DFT results

PBE run on Pb2STe in P4/mmm finished: cell volume per atom = 32 Å³ per atom
LDA run on TiSiC₂ in R3m, No. 160, uniaxial strain ∥ [0001]: +1.2% finished: cell volume per atom = 11 Å³ per atom
MACE-MPA-0 (machine-learned potential) run on karrooite (magnesium dititanate) in Cmcm, No. 63 finished: cell volume per atom = 12 Å³ per atom [experiment: volume = 11.37 Å³/atom (diffraction)]
optB88-vdW run on LuNi₂Ga₂C in I4/mmm, No. 139 finished: cell volume per atom = 15 Å³ per atom
PBEsol run on NiCoB₂ in P2₁/m, No. 11, uniaxial strain ∥ [100]: -0.5% finished: cell volume per atom = 8 Å³ per atom
PET-OMat-S (machine-learned potential) run on Cd₂SbCl in R3̄m, No. 166 finished: cell volume per atom = 28 Å³ per atom
LDA run on delafossite CuInO2 in R-3m finished: cell volume per atom = 13 Å³ per atom [experiment: volume = 13.60 Å³/atom (diffraction)]
LDA run on cubic tin monotelluride finished: cell volume per atom = 31 Å³ per atom [experiment: volume = 31.11 Å³/atom (diffraction)]
PBEsol run on ScIn₂GaO₆ in R3, No. 146, +1.5% equibiaxial strain in (0001) finished: cell volume per atom = 12 Å³ per atom
PET-OMat-S (machine-learned potential) run on lead titanium oxide (PbTiO₃) in Amm2, No. 38 finished: cell volume per atom = 13 Å³ per atom [experiment: PbTiO3 (P4mm): volume = 12.63 Å³/atom (diffraction)]
rigid-ion Morse (force field) run on Ba₃ZrTi₂O₉ in Amm2, No. 38 (remark: doubtful) finished: cell volume per atom = 13 Å³ per atom
MACE-MPA-0 (machine-learned potential) run on antimony arsenide (SbAs) in P2/m, No. 10 finished: cell volume per atom = 28 Å³ per atom [experiment: SbAs (R-3m): volume = 25.35 Å³/atom (diffraction)]
Stillinger-Weber (force field) run on HgZnSSe in P3m1, No. 156, +1% equibiaxial strain in (112̄0) finished: cell volume per atom = 24 Å³ per atom
PET-OMAD-S (machine-learned potential) run on ZrSi2 in Fddd, -3% biaxial strain in the (001) plane finished: cell volume per atom = 15 Å³ per atom [experiment: unstrained ZrSi2 (Cmcm): volume = 16.79 Å³/atom (diffraction)]
PBEsol run on MgCdSnGeO₆ in R3, No. 146, +3% equibiaxial strain in (0001) finished: cell volume per atom = 11 Å³ per atom
LDA run on BaCuF₄ in Cmc2₁, No. 36, uniaxial strain ∥ [001]: -1% (remark: doubtful) finished: cell volume per atom = 13 Å³ per atom [experiment: unstrained BaCuF4 (Cmc21): volume = 14.46 Å³/atom (diffraction)]